Simulation summary

[r2SCAN] IrCuAl [P3m1]: intrinsic resistivity at 300 K = 17.0 μΩ-cm
[r2SCAN] CaIn2 [P63/mmc] (remark: doubtful): intrinsic resistivity at 300 K = 31.4 μΩ-cm
[PBEsol] TaNbMoP3 [P3m1]: intrinsic resistivity at 300 K = 24.4 μΩ-cm
[PBEsol] AlB2-type scandium diboride, +1.5% shear strain between [11-20] and [0001]: intrinsic resistivity at 300 K = 7.9 μΩ-cm [lab value: unstrained ScB2 (P6/mmm): resistivity 55 μΩ cm (293 K, approximate, read from a figure)]
[r2SCAN] AlB2-type zirconium diboride [P6/mmm], -1% biaxial strain in the (10-10) plane: intrinsic resistivity at 300 K = 4.9 μΩ-cm [lab value: unstrained ZrB2 (hexagonal, P6/mmm): resistivity 9.2 μΩ cm]
[r2SCAN] CuAl3 [I4/mmm]: intrinsic resistivity at 300 K = 4.4 μΩ-cm
[PBEsol] ordered Hf0.75Ti0.25N [P-6m2]: intrinsic resistivity at 300 K = 18.3 μΩ-cm
[r2SCAN] L12 ScPt3: intrinsic resistivity at 300 K = 16.5 μΩ-cm
[PBEsol] TiWN [I41md]: intrinsic resistivity at 300 K = 40.1 μΩ-cm
[r2SCAN] fluorite-type cobalt disilicide, at 8 GPa: intrinsic resistivity at 300 K = 7.9 μΩ-cm [lab value: CoSi2 (Fm-3m) at ambient pressure: resistivity 15 μΩ cm (single crystal, 298 K, high residual resistivity from defects)]
[PBEsol] LaIn3 [Pm-3m], +4.5% uniaxial strain along [110], other dimensions held: intrinsic resistivity at 300 K = 18.8 μΩ-cm [lab value: unstrained LaIn3 (AuCu3 type, Pm-3m): resistivity 15.7 μΩ cm (single crystal, 300 K, four-probe dc)]
[r2SCAN] CuPd [Pm-3m], on the lattice of BePd: intrinsic resistivity at 300 K = 2.4 μΩ-cm
[r2SCAN] CuRu3 [P4/mmm]: intrinsic resistivity at 300 K = 20.9 μΩ-cm
[PBEsol] LiPt [P-6m2]: intrinsic resistivity at 300 K = 4.3 μΩ-cm
[PBEsol] ZrW2 [Fd-3m], -0.5% biaxial strain in the (110) plane: intrinsic resistivity at 300 K = 11.3 μΩ-cm
[PBEsol] B2 ZrRu, at 6 GPa: intrinsic resistivity at 300 K = 5.8 μΩ-cm
[PBEsol] niccolite (nickel arsenide), +2% biaxial strain in the (0001) plane: intrinsic resistivity at 300 K = 18.5 μΩ-cm [lab value: unstrained NiAs (P63/mmc): resistivity 34 μΩ cm (powder, 300 K, four-lead)]
[PBEsol] RuMo [R-3m]: intrinsic resistivity at 300 K = 15.1 μΩ-cm
[PBEsol] LaAl2Ge2 [P-3m1], +1% uniaxial strain along [0001]: intrinsic resistivity at 300 K = 22.2 μΩ-cm
[r2SCAN] IrCu [P4/mmm]: intrinsic resistivity at 300 K = 16.2 μΩ-cm
[PBEsol] delta′-NbN [P63/mmc], -1.2% biaxial strain in the (0001) plane: intrinsic resistivity at 300 K = 14.7 μΩ-cm [lab value: unstrained NbN (cubic, Fm-3m): resistivity 58 μΩ cm]
[PBEsol] ScTiN2 [P4/nmm], 2 + 2 superlattice: intrinsic resistivity at 300 K = 39.4 μΩ-cm
[r2SCAN] delta-tungsten carbide: intrinsic resistivity at 300 K = 12.8 μΩ-cm [lab value: resistivity 20 μΩ cm (298 K)]
[PBEsol] Nb3Ag [Cmmm]: intrinsic resistivity at 300 K = 17.1 μΩ-cm
[PBEsol] TaNb2 [Fd-3m]: intrinsic resistivity at 300 K = 24.9 μΩ-cm
[PBEsol] VB (vanadium monoboride) [Cmcm], on the lattice of MoB: intrinsic resistivity at 300 K = 16.1 μΩ-cm [lab value: unstrained VB (Cmcm): resistivity 35 μΩ cm (293 K)]
[PBEsol] Nb2VN3 [P-6m2] (remark: doubtful): intrinsic resistivity at 300 K = 31.7 μΩ-cm
[r2SCAN] rock-salt titanium carbide, at 9 GPa: intrinsic resistivity at 300 K = 10.1 μΩ-cm [lab value: TiC (Fm-3m) at ambient pressure: resistivity 50 μΩ cm (293 K)]
[r2SCAN] hexagonal close-packed zinc, +1.5% biaxial strain in the (11-20) plane: intrinsic resistivity at 300 K = 11.4 μΩ-cm [lab value: unstrained Zn (hcp, P63/mmc): resistivity 5.916 μΩ cm (polycrystal, 293 K)]
[r2SCAN] CsCl-type ruthenium aluminide: intrinsic resistivity at 300 K = 6.9 μΩ-cm [lab value: resistivity 14.3 μΩ cm (polycrystal, 300 K, van der Pauw)]
[PBEsol] rock-salt LuS [Fm-3m] (remark: doubtful): intrinsic resistivity at 300 K = 21.0 μΩ-cm
[PBEsol] WTiC [I-4m2]: intrinsic resistivity at 300 K = 45.1 μΩ-cm